Simulation summary

formula	space group	case	functional	remark	volume [Å³ per atom]	lab value
Zr2InN	R-3m	-	GGA-PBEsol	-	17.1	-
VPdPt	Pmmn	2 + 2 superlattice	vdW-DF3-opt2	-	14.3	-
CrFePt6	P4/mmm, #123	(1+1) SL	MS-B86bl	-	14.4	-
LuScMn2Ru2Si2Ge2	C222	1 + 1 superlattice	MACE-MPA-0 (machine-learned potential)	-	16.2	-
zincblende Si<sub>0.5</sub>Sn<sub>0.5</sub>	-	-	GGA-PBEsol	-	26.9	-
Cd<sub>2</sub>ScN	R-3m, #166	-	PET-MAD-S 1.6 (machine-learned potential)	-	18.2	-
MnFeCo<sub>2</sub>Ge<sub>2</sub>	P2<sub>1</sub>/c, #14	superlattice, 2/2 stacking	MACE-MPA-0 (machine-learned potential)	-	12.7	-
Nb<sub>3</sub>TaTiMo<sub>2</sub>	R3m, #160	superlattice, 1/1 stacking	r2SCAN meta-GGA	-	17.1	-
Gd<sub>2</sub>BiO<sub>2</sub>	I4/mmm, #139	-	GGA-PBEsol	-	20.2	-
ordered Hf<sub>0.5</sub>Ti<sub>0.5</sub>V<sub>3</sub>	P2<sub>1</sub>/m, #11	superlattice, 2/2 stacking	HSE06 hybrid DFT	-	14.8	-
W3Sn	Pm-3n	-	HSE06 hybrid DFT	-	16.6	-
MgCdGe<sub>2</sub>P<sub>4</sub>	R3m, #160	superlattice, 2/2 stacking	PET-MAD-S 1.6 (machine-learned potential)	-	22.9	-
Sr<sub>2</sub>MnZnO<sub>2</sub>S<sub>2</sub>	P3m1, #156	-	PET-OMat-S (machine-learned potential)	-	20.3	-
YLa<sub>3</sub>O	Pm-3m, #221	-	HSE06 hybrid DFT	-	28.1	-
Nb<sub>2</sub>Ni<sub>3</sub>	P4/nmm, #129	-	r2SCAN meta-GGA	-	13.5	-
AuAl	P2<sub>1</sub>/m, #11	-	HSE06 hybrid DFT	-	17.0	-
AuPO<sub>2</sub>	Pm, #6	-	DFT-LDA	doubtful: it relaxed to a cell whose proportions differ from the given one's by over 8%	13.7	-
ZnCdSb<sub>2</sub>P<sub>2</sub>	Pm, #6	superlattice, 2/2 stacking	GGA-PBEsol	-	21.4	-
ZrTiMn<sub>2</sub>Co<sub>2</sub>	P-4m2, #115	superlattice, 2/2 stacking	PET-OMat-S (machine-learned potential)	-	13.4	-
Zr2Al	Cmcm	-	HSE06 hybrid DFT	-	20.7	-
HfZrNi2Au2Al2	P3m1	3 + 3 superlattice	GGA-PBEsol	-	16.1	-
NaAgCdSeS	P3m1, #156	superlattice, 1/1 stacking	AM05	-	22.3	-
ordered NbAs<sub>0.5</sub>P<sub>0.5</sub>	Cm, #8	-	PET-MAD-S 1.6 (machine-learned potential)	-	16.8	-
Au<sub>3</sub>CuIn	P3m1, #156	-	PET-OMat-S (machine-learned potential)	-	19.9	-
Cu3Sn	I4/mmm	-	vdW-DF-C09	-	14.0	Cu3Sn (Cmcm): volume = 14.29 Å³/atom (293 K, diffraction)
SrNiCu<sub>2</sub>	R3m, #160	-	PET-OMat-S (machine-learned potential)	-	19.4	-
TiMgGa	P6<sub>3</sub>/mmc, #194	-	SOGGA	-	16.7	-
BaAu<sub>2</sub>AlGa	Pmm2, #25	superlattice, 1/1 stacking	rSCAN	-	22.8	-
MoWIrCo	P4/mmm, #123	superlattice, 2/2 stacking	r2SCAN meta-GGA	-	13.9	-
Zr2Cu2SiGeP2	P21/m	2 + 2 superlattice	r2SCAN meta-GGA	-	15.4	-
PtCu<sub>3</sub>	I4/mmm, #139	-	EAM (force field)	-	11.8	-
Mn2Co4AlGe	P4/nmm	2 + 2 superlattice	GGA-PBEsol	-	11.2	-